* strontium aluminum silicide (SrAl2Si2) [P-3m1], (10-11) slab, 9.8 Å film: DFT (PBE) surface energy γ 0.9 J/m²
* Nb2Mn intermetallic [P-3m1], (0001) slab, 8.5 Å film: DFT-LDA (remark: doubtful: it includes the strain energy of another functional's geometry) surface energy γ 2.6 J/m²
* B20 RuGe(001) surface [P213], 7.2 Å film: DFT (PBEsol) ⟨dNN⟩ 2.464 Å, slab thickness between the outermost nuclei 5.688 Å, minimum nearest-neighbour distance 2.454 Å
* C49 TiSi2 [Cmcm]: DFT (r2SCAN) DOS near EF (about ±0.2 eV) 0.251 states/eV per atom
* C15 ZrV2, cobalt substituting for vanadium, 1 in 16: DFT (r2SCAN) substitutional energy -1.5 eV
* ZrO2 [P42/nmc], (100) surface, 7.2 Å film: DFT (PBE) (remark: doubtful: it includes the strain energy of another functional's geometry) surface energy γ 0.9 J/m² [measured: ZrO2 (tetragonal, P42/nmc): mean surface energy = 0.9 J/m² (powder, nanostructure, surface enthalpy, nanocrystalline, area from XRD crystallite size, oxide melt solution calorimetry)]
* NiCu intermetallic [P-6m2], (11-20) slab, 6.2 Å film: SevenNet-l3i5 (machine-learned potential) surface energy γ 1.9 J/m²
* Sc2Ge4InGaTe10 [P3m1]: r2SCAN+rVV10 cell volume per atom 28 Å³/atom
* silver oxide (AgO) [I41/a], (001) slab, 6.9 Å film: LAK computed bandgap energy 0.0 eV [measured: bulk AgO (P21/c): band gap = 1.1 eV (upper end of a quoted experimental range)]
* hafnium iridium silicide (HfIrSi2) [Pmn21], (100) slab, 12.1 Å film: PET-OMat-S (machine-learned potential) surface energy γ 1.4 J/m²
* strontium zirconium tin oxide (Sr2ZrSnO6) [C2/m]: MACE-MPA-0+D3(BJ) (machine-learned potential) bulk modulus K 152 GPa
* tantalum niobium phosphide (TaNbP2) [Imm2], (100) slab, 10.0 Å film: DFT (PBE) work function φ 4.6 eV
* Cu, thin film exposing the (001) face, about 11 Å thick, with Ni for the outermost Cu: DFT-LDA spin polarization ratio near the Fermi energy -53.21 %, largest local spin magnetic moment μ_spin 0.356 μB
* Ge2BiSbTe5 [Cm]: PBE0@PBE computed bandgap energy 1.4 eV
* Ga2NP(11-20) surface [P3m1], 7.0 Å film: PW91 IP 5.4 eV
* CoPdSi2 [P21/m], (010) surface, 8.2 Å film: DFT (PBE) ⟨dNN⟩ 2.273 Å, slab thickness between the outermost nuclei 6.413 Å, minimum nearest-neighbour distance 2.186 Å
* In3As2Sb [I-4m2], neutral native arsenic interstitial, 30-atom cell, from the pure elements: DFT (PBEsol) (remark: doubtful) formation energy E_f 2.1 eV
* lanthanum telluride (LaTe3) [Cmcm], ultrathin sheet, 2 layers: PBE+D3(BJ) (remark: doubtful) DOS near EF (about ±0.2 eV) 0.258 states/eV per atom
* Co, thin film exposing the (001) face, about 9 Å thick, with Cu for the outermost Co: RPBE magnetic moment 1.0 μB per atom
* titanium tantalum niobium oxide (Ti2TaNbO8) [Pm]: SevenNet-l3i5 (machine-learned potential) Hill shear modulus 78.29 GPa, VRH-averaged elastic modulus E 205.0 GPa, highest phonon frequency at q = 0 for the cell used in the calculation 632.7 cm^-1
* PbCl2-type BaI2(010) surface, 10.9 Å film: DFT (PBE) surface energy γ 0.1 J/m²
* CdZn4S4Se(11-20) surface [R3m], 7.9 Å film: Stillinger-Weber (force field) surface energy γ 1.0 J/m²
* lead oxide (PbO) [Pmn21], ultrathin sheet, 3 layers: rev-vdW-DF2 ⟨dNN⟩ 2.247 Å, vertical height h between the lowest and highest atoms 14.99 Å, average interlayer distance d 6.104 Å
* InGaSe2 [R3m], sheet, 3 layers: PBE+D3(BJ) (remark: doubtful) E_vac − E_CBM 4.4 eV
* hafnium zirconium oxide (HfZrO4) [P-4m2]: DFT-LDA computed largest energy gap near the Fermi level 4.146 eV, computed gap between the highest occupied and lowest unoccupied levels 4.146 eV
* Ga3Sn intermetallic, thin film exposing the (010) face, about 8 Å thick (on the ordered crystal's own axes), with Zn for the outermost Sn: DFT (PBE) ⟨dNN⟩ 2.615 Å, vertical height h between the lowest and highest atoms 5.366 Å, minimum distance d_min from a substitution site to any atom in the rest of the slab 2.603 Å
* cadmium zinc chloride (Cd3ZnCl8) [C2/m]: PBE+D3(BJ) cell volume per atom 24 Å³/atom
* CoAgAl2 [P4mm]: MACE-MPA-0 (machine-learned potential) ΔHf -0.1 eV per atom
* Pt8SiGe3 [I4/mmm]: DFT (PBEsol) crystal density 15.49 g/cm^3, ⟨dNN⟩ 2.485 Å, lattice parameter along the a axis 5.590 Å, lattice parameter c 12.39 Å, mean Si–neighbor distance (8 nearest neighbors) 2.472 Å, mean Ge–neighbor distance (8 nearest neighbors) 2.525 Å
* CsLiS [P63/mmc]: DFT (r2SCAN) cell volume per atom 28 Å³/atom
* rock-salt NdN: DFT (PBE) largest local spin magnetic moment μ_spin 2.828 μB [measured: ordered moment = 2.69 μB (for Nd, powder neutron diffraction)]
* Ru2GeSi [P21], (100) surface, 9.5 Å film: DFT (PBE) work function φ 4.5 eV